Calculated properties

* Cs2KAg3P2 (R-3m): r2SCAN+rVV10 volume 29.9 Å3/atom
* CuFe2S6 (Pmn21): PBE volume 14.7 Å3/atom
* hexagonal Tl3PS4 (thallium tetrathiophosphate) (P63): r2SCAN volume 30.1 Å3/atom [measured: Tl3PS4 (Pnma): volume 26.53 Å³/atom (diffraction)]
* tetragonal CrRuO4 (I41md): r2SCAN+U volume 10.3 Å3/atom